Ruddlesden-Popper Ba2SnO4 (I4/mmm), V substituting for Sn, 1 in 5 by HSE06 → calculated widest gap near the Fermi level 3.306 eV, calculated gap between filled and empty levels 3.306 eV, net spin moment of the cell 1 μB, largest spin moment on one atom 0.852 μB
AgFe2GaTe4 (I-42m), Li substituting for Fe, 1 in 8 by HSE06 → calculated widest gap near the Fermi level 1.642 eV, calculated gap between filled and empty levels 0.000 eV, largest spin moment on one atom 3.495 μB
ordered Cd0.2Zn0.8S (Cm, No. 8), neutral hydrogen in an interstitial position (H_i), 30-atom cell by r²SCAN+rVV10 → calculated widest gap near the Fermi level 1.950 eV, calculated gap between filled and empty levels 0.000 eV [expt.: Cd0.2Zn0.8S (alloy, F-43m): band gap = 3.25 eV (film, 190 nm, optical absorption)]
ordered Mg0.5Zn0.5SiP2 (I-4, No. 82), gold dopant on a magnesium site (AuMg), 1 in 5 by LC-ωPBE (remark: doubtful) → calculated widest gap near the Fermi level 4.501 eV
RaSr3S4 (Cmmm, No. 65), neutral native strontium interstitial (Sr_i), 32-atom cell by rev-vdW-DF2 → calculated widest gap near the Fermi level 2.315 eV, calculated gap between filled and empty levels 0.000 eV
CaIrO3-type sodium trifluorozincate, neutral fluorine monovacancy (VF) (site 2 of 2), 30-atom cell by HSE06 → calculated widest gap near the Fermi level 4.013 eV, calculated gap between filled and empty levels 1.156 eV, net spin moment of the cell 1 μB, largest spin moment on one atom 0.143 μB
diniobium pentoxide (Nb2O5) (P-1, No. 2), tin dopant on a niobium site (SnNb), 1 in 8 by HISS → calculated widest gap near the Fermi level 3.676 eV, calculated gap between filled and empty levels 3.676 eV, net spin moment of the cell 1 μB, largest spin moment on one atom 0.863 μB [expt.: undoped Nb2O5 (phase not stated): band gap = 3.49 eV (approximate)]
Bi2O2Se (I4/mmm) by DD-RSH-CAM → calculated widest gap near the Fermi level 1.025 eV, calculated gap between filled and empty levels 1.025 eV